{"compound": "Ca3Au", "space_group": "Pnma", "method": "MACE-MPA-0 (machine-learned potential)", "volume [A^3/atom]": 33.0, "observed": "volume 33.03 Å³/atom (diffraction)"}